Formula; Symmetry; Functional; Remark; Result; expt.
B1 InN; -; DFT-PBE; without LO-TO splitting; maximum zone-center phonon frequency (no LO-TO splitting) 248 1/cm; InN (F-43m): highest zone-centre phonon 457 cm⁻¹ (film, Raman scattering)
Al2CuIr; P4/mmm, no. 123; DFT-PBE; -; ΔE_f -0.56 eV atom⁻¹; -